Simulation summary

According to r²SCAN, CuAlSTe in Cc, No. 9 has an atomic volume of 22.5 Å3/atom.
At the LDA level, Na₃WO₃F₃ in R3, No. 146 shows an atomic volume of 12.6 Å3/atom.
At the GGA-PBEsol level, Mg₂Cd₂Zn₂Se₅S in C2, No. 5 shows an atomic volume of 24.9 Å3/atom.
Experiment gives MgAu2Ga (P63/mmc) a volume of 17.91 Å³/atom (297 K, diffraction). According to GGA-PBEsol, MgAu₂Ga in P6₃/mmc, No. 194 has an atomic volume of 17.8 Å3/atom.
According to rev-vdW-DF2, In₆Ga₂TeSe₅S₂ in Cm, No. 8 has an atomic volume of 28.6 Å3/atom.
At the GGA-PBEsol level, LuAlHF₅ in I4mm, No. 107 shows an atomic volume of 15.0 Å3/atom.
At the r²SCAN-L level, Na₂PtC₆N₆ in P-31m, No. 162 shows an atomic volume of 16.6 Å3/atom.
At the MACE-MPA-0+D3(BJ) (machine-learned potential) level, antimony selenobromide in P3m1, No. 156 shows an atomic volume of 30.5 Å3/atom.
According to B1WC, ZnCdO₂ in Cm, No. 8 has an atomic volume of 13.7 Å3/atom.
At the MACE-MPA-0 (machine-learned potential) level, Ag₅Cu₃ in I4mm, No. 107 shows an atomic volume of 15.8 Å3/atom.
At the GGA-PBEsol level, Ta₂AuAl in P4/mmm, No. 123 shows an atomic volume of 16.5 Å3/atom.
According to HSEsol, Ta6SnAu in Pm-3 has an atomic volume of 17.7 Å3/atom.
According to GGA-PBEsol, Mn₂CoCu₃Ni₂ in Fmmm, No. 69 has an atomic volume of 11.2 Å3/atom.
At the r²SCAN level, Nb₆Ru₇ in R-3m, No. 166 shows an atomic volume of 15.8 Å3/atom.
According to PET-OMAD-S (machine-learned potential), AgTaSe₂S in Cmc2₁, No. 36 has an atomic volume of 19.5 Å3/atom.
At the GGA-PBEsol level, ScAgSe₂ in P2₁2₁2₁, No. 19 shows an atomic volume of 21.3 Å3/atom.
According to SCAN+rVV10, MgGaAlSe3Te in P1 (remark: doubtful: the cell isn't fully relaxed) has an atomic volume of 26.8 Å3/atom.
At the r²SCAN level, MgZr₂Ir₃ in P4/mmm, No. 123 shows an atomic volume of 17.0 Å3/atom.
According to SevenNet-0 (machine-learned potential), LiOsF₆ in R-3, No. 148 has an atomic volume of 14.2 Å3/atom.
At the r²SCAN level, Zn₂SeTe in Cm, No. 8 shows an atomic volume of 25.5 Å3/atom.
At the rev-vdW-DF2 level, Pt2Cu in Cmcm shows an atomic volume of 14.4 Å3/atom.
At the r²SCAN level, MgPb₄S₄Se in Imm2, No. 44 shows an atomic volume of 25.6 Å3/atom.
At the r²SCAN level, CrMoCN in P-3m1 shows an atomic volume of 9.1 Å3/atom.
When Co (Fm-3m) is measured, the volume is 11.13 Å³/atom (291 K, diffraction). According to GGA-PBEsol, cobalt in R-3m, No. 166 has an atomic volume of 10.8 Å3/atom.